Computed values

HSE06+D3 run on chalcopyrite ZnGeAs2 (I-42d) finished: a-axis lattice constant = 5.621 angstrom, c lattice constant = 11.054 angstrom; vs measured: a = 5.672, c = 11.153 Å (chalcopyrite, 298 K)
revPBE+D3 run on aragonite (CCaO3) (remark: of the electrons alone, at long wavelengths) finished: n = 1.69, birefringence magnitude = 0.177; vs measured: refractive index = 1.632 (aragonite, at 589 nm, mean refractive index over directions), size of the birefringence = 0.155 (aragonite, at 589 nm, biaxial, gamma minus alpha)
r²SCAN run on trigonal Cr2N (P-31m, #162) finished: formation enthalpy = -0.44 eV per atom; vs measured: formation enthalpy = -26.3 kcal/mol (298 K)
PBE0 run on LBO (B3LiO5), r2SCAN-optimized structure finished: computed E_gap = 9.11 eV; vs measured: band gap = 7.75 eV (298 K, direct)
PBEsol run on sodium β-alumina (Al11NaO17) finished: volume per atom = 10.6 A^3/atom; vs measured: volume = 10.53 Å³/atom (diffraction)
PBE run on chiolite Al3F14Na5 finished: volume per atom = 12.2 A^3/atom; vs measured: volume = 11.63 Å³/atom (diffraction)
OFR2 run on C15 Al2Ca (Fd-3m, #227) finished: polycrystalline shear modulus G = 44.4 GPa, aggregate Young's modulus = 107 GPa, Poisson coefficient ν in the isotropic approximation = 0.207, elastic stiffness coefficient c11 = 122 GPa, elastic stiffness coefficient c12 = 30.6 GPa, elastic stiffness coefficient c13 = 30.6 GPa; vs measured: Young's modulus = 85.5 GPa (nanoindentation), C11 = 97 GPa
revPBE run on Heusler GeMnRh2 finished: Rh spin magnetic moment m_s = 0.00 μB, Mn spin magnetic moment m_s = 3.63 μB
vdW-DF2 run on FeB-type BTi finished: a-axis lattice constant = 6.192 angstrom, b = 3.072 angstrom, c lattice constant = 4.625 angstrom; vs measured: a = 6.12, b = 3.06, c = 4.56 Å (diffraction, on the paper's own axes)
BLYP run on Mo finished: polycrystalline shear modulus G = 100 GPa, aggregate Young's modulus = 264 GPa, Poisson coefficient ν in the isotropic approximation = 0.313, elastic stiffness coefficient c11 = 416 GPa, elastic stiffness coefficient c12 = 146 GPa, elastic stiffness coefficient c13 = 146 GPa; vs measured: shear modulus = 126 GPa (bcc), Young's modulus = 324 GPa (bcc, 298 K), Poisson's ratio = 0.293 (bcc, 298 K), C11 = 463.7 GPa (bcc, 298 K), C12 = 179 GPa (single crystal)
RPBE run on vulcanite CuTe (Pmmn, #59) (remark: it relaxed far from the starting structure) finished: formation enthalpy = -0.08 eV per atom; vs measured: formation enthalpy = -23.5 kJ/mol, or -0.122 eV per atom (give or take 0.016, at 298 K, from the electromotive force of cells)
r2SCAN+D4 run on TeZn finished: elastic stiffness coefficient c33 = 73.2 GPa, elastic stiffness coefficient c44 = 34.2 GPa, elastic stiffness coefficient c66 = 34.2 GPa; vs measured: C44 = 31.15 GPa (cubic, single crystal, 298 K, constant E)
BEEF-vdW run on Ag2MoO4 (Fd-3m) finished: a-axis lattice constant = 9.535 angstrom; vs measured: a = 9.26 Å (spinel)
revPBE+D3 run on 211 MAX phase AlCTi2 finished: formation enthalpy = -0.71 eV per atom
mTASK run on monoclinic B3KO9Zn4 (P2/c, #13), r2SCAN-optimized structure finished: computed E_gap = 5.25 eV
PBEsol run on rhombohedral BNaO2 (R-3c, #167) finished: formation enthalpy = -2.29 eV per atom; vs measured: formation enthalpy = -977 kJ/mol (298 K)